Computed values

ZnScGe in P-62m, No. 189 was studied in DFT (PBEsol), where its average DOS within approximately ±0.2 eV of the Fermi level equals 0.791 states/eV per atom.
Within DFT (PBE), ordered Sn0.5Si1.5GeC in P3m1, No. 156 is found to have an average DOS within approximately ±0.2 eV of the Fermi level of 0.220 states/eV per atom.
BiNi in Fm-3m, No. 225 was studied in DFT (PBEsol), where its average DOS within approximately ±0.2 eV of the Fermi level equals 0.644 states/eV per atom and its average band velocity magnitude at E_F equals 8.495 10⁵ m/s.
YFe2Si2 in I4/mmm, No. 139 was studied in WC+SOC, where its average DOS within approximately ±0.2 eV of the Fermi level equals 0.883 states/eV per atom.
Within TPSS, C15 Laves phase Pd2Ba (+0.8% isotropic strain within the (001) plane) (remark: doubtful) is found to have an average DOS within approximately ±0.2 eV of the Fermi level of 0.220 states/eV per atom.
Within DFT-LDA, ZrRu2CaO6 in R32, No. 155 (5 GPa) is found to have an average DOS within approximately ±0.2 eV of the Fermi level of 0.729 states/eV per atom and a highest spin magnetic moment among all atomic sites of 0.000 μB.
LaZn in Pm-3m was studied in DFT (PBEsol), where its average DOS within approximately ±0.2 eV of the Fermi level equals 0.986 states/eV per atom, its average band velocity magnitude at E_F equals 4.294 10⁵ m/s, its directionally averaged bare plasma frequency equals 5.064 eV and its bulk resistivity × MFP, directional mean equals 10.80 10⁻¹⁶ Ω m².
Within DFT (PBEsol), Sb3Se2S in P-3m1, No. 164 (remark: doubtful) is found to have an average DOS within approximately ±0.2 eV of the Fermi level of 0.449 states/eV per atom.
RuScP in P-62m, No. 189 (+2% isotropic strain within the (0001) plane) was studied in DFT (PBE), where its average DOS within approximately ±0.2 eV of the Fermi level equals 0.355 states/eV per atom, its elastic strain energy equals 11.75 meV per atom and its mean biaxial stress (tension positive) equals 6.332 GPa.
Within AM05, tetragonal WSi2 in I4/mmm, No. 139 (+2.4% axial strain in the [110] direction) is found to have an average DOS within approximately ±0.2 eV of the Fermi level of 0.085 states/eV per atom.
Within LDA (VWN), TaTiSi2 in P-6m2, No. 187 (uniaxially strained by +2.4% along [001], zero transverse strain) is found to have an average DOS within approximately ±0.2 eV of the Fermi level of 0.480 states/eV per atom and an average band velocity magnitude at E_F of 5.861 10⁵ m/s.
Within DFT (PBE), beta-FeB in Pnma (-2.25% biaxial strain in the (001) plane, other dimensions held) is found to have an average DOS within approximately ±0.2 eV of the Fermi level of 0.762 states/eV per atom, a spin polarisation near the Fermi level of -74.86 %, a highest spin magnetic moment among all atomic sites of 1.194 μB and a mean biaxial stress (tension positive) of -16.49 GPa. Experimentally, unstrained FeB (Pnma) has an ordered moment of 1.1 μB (for Fe, 4 K, magnetisation).
WZrC2 in Pmm2, No. 25 (-2% axial strain in the [001] direction) was studied in r2SCAN meta-GGA, where its average DOS within approximately ±0.2 eV of the Fermi level equals 0.675 states/eV per atom, its average band velocity magnitude at E_F equals 3.138 10⁵ m/s, its elastic strain energy equals 6.136 meV per atom and its uniaxial tensile stress (negative in compression) equals -8.216 GPa.
Within DFT (PBEsol), NaCl-type GaAs is found to have an average DOS within approximately ±0.2 eV of the Fermi level of 0.575 states/eV per atom and an average band velocity magnitude at E_F of 9.420 10⁵ m/s.
NiAs-type MoN in P63/mmc (-3% uniaxial strain along [1-100]) was studied in DFT (PBE), where its average DOS within approximately ±0.2 eV of the Fermi level equals 0.494 states/eV per atom, its average band velocity magnitude at E_F equals 6.667 10⁵ m/s, its elastic strain energy equals 14.10 meV per atom and its uniaxial tensile stress (negative in compression) equals -15.16 GPa.
Pt7Li in Fm-3m, No. 225 (+1.6% axial strain in the [110] direction) was studied in r2SCAN meta-GGA, where its average DOS within approximately ±0.2 eV of the Fermi level equals 1.077 states/eV per atom, its elastic strain energy equals 2.465 meV per atom and its uniaxial tensile stress (negative in compression) equals 3.218 GPa.
Within r2SCAN meta-GGA, rock-salt ZrN in Fm-3m (-2.4% uniaxial strain along [110]) is found to have an average DOS within approximately ±0.2 eV of the Fermi level of 0.314 states/eV per atom, an average band velocity magnitude at E_F of 10.45 10⁵ m/s, an elastic strain energy of 7.550 meV per atom and a uniaxial tensile stress (negative in compression) of -8.405 GPa.
Within DFT (PBE), NiCo2FeB2 in Fmm2, No. 42 (-3% isotropic strain within the (100) plane) is found to have an average DOS within approximately ±0.2 eV of the Fermi level of 0.918 states/eV per atom, a spin polarisation near the Fermi level of -47.72 % and a highest spin magnetic moment among all atomic sites of 1.766 μB.
SnP in I4mm, No. 107 (-2% isotropic strain within the (001) plane) was studied in DFT (PBEsol), where its average DOS within approximately ±0.2 eV of the Fermi level equals 0.242 states/eV per atom and its average band velocity magnitude at E_F equals 13.57 10⁵ m/s.
Ag2Mo5 in Fmmm, No. 69 (-2.25% biaxial strain parallel to (001), zero out-of-plane strain) was studied in DFT (PBEsol), where its average DOS within approximately ±0.2 eV of the Fermi level equals 0.653 states/eV per atom, its elastic strain energy equals 30.43 meV per atom and its mean biaxial stress (tension positive) equals -14.32 GPa.
Within DFT-LDA, C16 RhZr2 (-1.5% isotropic strain within the (001) plane) is found to have an average DOS within approximately ±0.2 eV of the Fermi level of 1.268 states/eV per atom.
Within AM05, AuLuGe in P6_3mc, No. 186 (uniaxially strained by +1.5% along [11-20], zero transverse strain) (remark: doubtful) is found to have an average DOS within approximately ±0.2 eV of the Fermi level of 0.146 states/eV per atom.
Within WC, In3PdNi2 in Cmmm, No. 65 (+1% isotropic strain within the (001) plane) is found to have an average DOS within approximately ±0.2 eV of the Fermi level of 0.521 states/eV per atom, an elastic strain energy of 2.970 meV per atom and a mean biaxial stress (tension positive) of 2.361 GPa.
AlCu2Ni in P2/m, No. 10 (+2.4% isotropic strain within the (010) plane) was studied in DFT-LDA, where its average DOS within approximately ±0.2 eV of the Fermi level equals 0.424 states/eV per atom, its average band velocity magnitude at E_F equals 5.523 10⁵ m/s, its elastic strain energy equals 9.806 meV per atom and its mean biaxial stress (tension positive) equals 5.786 GPa.
AlCuAgPt in Pmmm, No. 47 was studied in WC, where its average DOS within approximately ±0.2 eV of the Fermi level equals 0.382 states/eV per atom.
Within DFT (PBEsol), CrTaN2 in Imm2, No. 44 is found to have an average DOS within approximately ±0.2 eV of the Fermi level of 0.547 states/eV per atom and an average band velocity magnitude at E_F of 2.782 10⁵ m/s.
PbMgPAs in R3m, No. 160 (at the lattice parameters of MgGePAs) was studied in revTPSS, where its average DOS within approximately ±0.2 eV of the Fermi level equals 0.132 states/eV per atom.
Within optB88-vdW, NiCoGeSi in P2_1/m, No. 11 is found to have an average DOS within approximately ±0.2 eV of the Fermi level of 0.396 states/eV per atom.
Within optB88-vdW, VTaN2 in P4/mmm, No. 123 is found to have an average DOS within approximately ±0.2 eV of the Fermi level of 0.680 states/eV per atom, a spin polarisation near the Fermi level of 30.60 % and a highest spin magnetic moment among all atomic sites of 1.026 μB.
In3Ni3Sb2 in Pmm2, No. 25 (at the lattice parameters of Ag3In3Sb2) was studied in DFT (PBEsol), where its average DOS within approximately ±0.2 eV of the Fermi level equals 0.825 states/eV per atom.
TaSiC2 in P63mc was studied in DFT (PBEsol), where its average DOS within approximately ±0.2 eV of the Fermi level equals 0.339 states/eV per atom.
Within DFT-LDA, HfSi3C2Ge2 in P3m1, No. 156 is found to have an average DOS within approximately ±0.2 eV of the Fermi level of 0.332 states/eV per atom.